DFT results

With DFT (PBEsol), we obtain for a neutral Al-on-Pt antisite (Al_Pt) in AlCuPt2 [P4/mmm] (relative to the pure elements, supercell of 32 atoms) an E_f of 0.7 eV.

With vdW-DF2, we obtain for a 2D slab of AgO3Se [P2_1/m] (1L nanosheet) an electron work function of 6.3 eV.

With SevenNet-0 (machine-learned potential), we obtain for a neutral Ni vacancy (site 3 of 3) in Fe2Pt3Ni3 [Pmmm] (32-atom cell, from the pure elements) an E_f of 0.8 eV.

Calculations on substitutional Si on the Ge site (Si_Ge) (site 2 of 3) in scandium digermanide (ScGe2) [C2/c] (1 of 32 replaced) with DFT-LDA (remark: doubtful: it includes the strain energy of another functional's geometry) yield a ΔE_sub of 0.1 eV.

Calculations on the (0 1 0) surface plane of Cl2Cs2F4Ti [C2/m] (13.7-Å-thick slab) with mBEEF yield an ionization potential (IP) of 7.7 eV.

With r2SCAN meta-GGA, we obtain for a neutral Au self-interstitial (Au_i) in AuGa4Pd3Sr2 [P-4m2] (30 atoms/cell) a N(E) within ~0.4 eV of EF of 0.441 states/eV per atom.

Calculations on a neutral Cu interstitial in Ag7Cu2 [R-3] (36-atom cell, Cu-rich) with SOGGA11 (remark: doubtful: it includes the strain energy of another functional's geometry) yield an E_f of 2.2 eV.

Calculations on substitutional Sn on the Al site (Sn_Al) in AgAlScZn [F-43m] (1 of 8 replaced) with rev-vdW-DF2 yield a N(E) within ~0.4 eV of EF of 0.351 states/eV per atom.

With HSE06 hybrid DFT, we obtain for substitutional Ge on the Mn site (Ge_Mn) (6-fold site) in FeMn2S4 [Cm] (1 of 8 replaced) a N(E) within ~0.4 eV of EF of 0.079 states/eV per atom, a spin polarisation of the electronic states near the Fermi level of 3.69 %, a net spin magnetic moment per cell of 0.996 Bohr magnetons and a largest single-site spin moment (m_max) of 4.436 Bohr magnetons.

Calculations on a neutral S vacancy (V_S) (site 2 of 3) in Ga2MnS3Te [P1] (35 atoms/cell) with PBEsol+DMFT yield a largest screened d-shell local moment in the paramagnetic phase of 4.799 Bohr magnetons and a maximum instantaneous local moment of a d shell of 4.821 Bohr magnetons.

With r2SCAN meta-GGA, we obtain for the (0 0 1) surface plane of GeIrLa [P2_13] (9.7-Å-thick slab) an electron work function of 3.4 eV.

With SG4, we obtain for a neutral Cd self-interstitial (Cd_i) in Cd5S3Se3Zn [Pm] (relative to the pure elements, supercell of 24 atoms) an E_f of 2.4 eV.

Measurements on Al8Fe4Lu (I4/mmm) find an ordered moment of 1.3 μB (for Fe). Calculations on Al8Fe4Lu [I4/mmm] with vdW-DF2 yield a N(E) within ~0.4 eV of EF of 0.596 states/eV per atom, a spin polarisation of the electronic states near the Fermi level of -14.85 % and a largest single-site spin moment (m_max) of 1.198 Bohr magnetons.

With HISS, we obtain for vanadium monoxide (VO) [P4/nmm] a calculated VBM–CBM gap of 0.0 eV.

Calculations on YIr2GaSi [P4/nmm] with HSE06 hybrid DFT yield a N(E) within ~0.2 eV of EF of 0.451 states/eV per atom.

Calculations on the (1 1 0) surface plane of Al2Co3Ti5 [P4/mmm] (6.1-Å-thick slab) with DFT (PBEsol) yield a calculated VBM–CBM gap of 0.0 eV.

With r2SCAN meta-GGA, we obtain for substitutional Bi on the Zr site (Bi_Zr) in Ba3O9PbZr2 [P-3m1] (1 of 6 replaced) a ΔE_sub of 8.7 eV.

Calculations on the (11-20) surface of Bi2Sb2Te3 [R-3m] (10.9 Å film) with DFT (PBEsol) yield a surface energy per unit area of 0.5 J/m2.

Experiment gives bulk Rb2ZrCl4Br2 (alloy, Fm-3m) an optical gap of 3.78 eV (optical band gap). With HSE06 hybrid DFT, we obtain for the (010) surface of Rb2ZrCl4Br2 [C2/m] (14.5 Å film) a calculated VBM–CBM gap of 4.5 eV.

Calculations on AgAlSTe [I2_12_12_1] with r2SCAN-L yield a calculated largest energy gap near the Fermi level of 1.348 eV and a calculated gap between the highest occupied and lowest unoccupied levels of 1.348 eV.

With HSE06 hybrid DFT, we obtain for InLa7 [Fm-3m] a N(E) within ~0.4 eV of EF of 1.194 states/eV per atom.

With DFT (PBEsol), we obtain for the (11-20) surface plane of Al2InP2Sb [P3m1] (4.1-Å-thick slab) a calculated smallest valence-to-conduction band gap at the same k-point of 1.797 eV.

Calculations on a neutral In-on-Sc antisite in ScIn2AlN4 [R-3m] (32-atom cell) with DFT (PBEsol) yield a mean radial shift ⟨Δr⟩ of the defect's first neighbours (negative if inward) of 0.047 Å and a largest host-atom relaxation distance of 0.053 Å.

Calculations on the (0 1 0) surface plane of Cu4Pd [C2/m] (3.7-Å-thick slab) with DFT-LDA (remark: doubtful) yield an electron work function of 5.2 eV.